Calculated properties

GaAlSe3 (Cmc21) by PBEsol+D3(BJ) (remark: doubtful: it includes the strain energy of another functional's geometry) → energy of formation -0.71 eV per atom
BaPbHf2O6 (Fm-3m) by r2SCAN meta-GGA → volume 14.3 Å³ per atom
trigonal Ca3 Ga3 O14 Sb1 Si2 (P321, trigonal) by DFT (PBEsol) (remark: doubtful) → hole mass (harmonic mean over directions) 5.127 m_e
monoclinic K2 Nb1 O6 Ta1 (Cm, monoclinic), under uniaxial strain of -1% in the [001] direction by r2SCAN+D3(BJ)-ATM (remark: doubtful) → hole mass (harmonic mean over directions) 1.548 m_e
orthorhombic Hg3 Se3 Sn1 Te1 (Amm2, orthorhombic) by MACE-MPA-0 (machine-learned potential) (remark: without LO-TO splitting) → top optical phonon 123 cm⁻¹
rhombohedral Cr1 Cs1 Te2 (R3m, rhombohedral), (0001) plane strained biaxially by +1% by r2SCAN meta-GGA → mean electron mass 0.35 electron masses
cubic N1 Sc2 Ti6 (Fm-3m, cubic), under uniaxial strain of -3% in the [001] direction by r2SCAN meta-GGA → density of states within about 0.2 eV of the Fermi level 1.194 states/eV per atom, energy relative to the unstrained cell 2.156 meV/atom, uniaxial stress, positive in tension -1.444 GPa
cubic Ir7 Sb1 (Fm-3m, cubic) by r2SCAN meta-GGA → density of states within about 0.4 eV of the Fermi level 0.696 states/eV per atom, shear modulus (Hill average) 177.3 GPa, Young's modulus (Hill average) 450.7 GPa, elastic constant C11 583.2 GPa, elastic constant C12 165.4 GPa, elastic constant C13 236.4 GPa
orthorhombic Bi2WO6 (bismuth tungsten oxide) (Aea2, orthorhombic) by r2SCAN meta-GGA → energy of formation -1.86 eV per atom [experiment: Bi2WO6 (Pca21): formation enthalpy = -1441 kJ/mol (oxide-melt solution calorimetry)]
tetragonal Ag2 Ba2 O2 Te2 Zn1 (I4/mmm, tetragonal) by SevenNet-0+D3(BJ) (machine-learned potential) (remark: without LO-TO splitting) → top optical phonon 334 cm⁻¹
orthorhombic Bi1 Cl4 Cu2 S2 Sb1 (Amm2, orthorhombic) by DFT-LDA (remark: doubtful) → hole mass (harmonic mean over directions) 1.132 m_e
Zr2Ni12Si7 (P-3) by PET-OMAD-S (machine-learned potential) → volume 12.1 Å³ per atom